First-principles data

| formula | symmetry | system | method | result | observed |
|---|---|---|---|---|---|
| tetragonal zircon VBiO$_{4}$ | - | +0.8% uniaxial strain along [100] | PBE0 | calculated VBM–CBM gap 4.63 eV | - |
| Pb2SeTe | P4/nmm | +2.4% biaxial strain in the (001) plane | HSE06 hybrid DFT | calculated E$_{g}$ (direct) 0.957 eV; direction-averaged in-plane stress σ$_{ip}$ (positive for tension) 2.594 GPa | unstrained PbSe0.5Te0.5 (alloy, Fm-3m): band gap = 0.3 eV (300 K, optical gap) |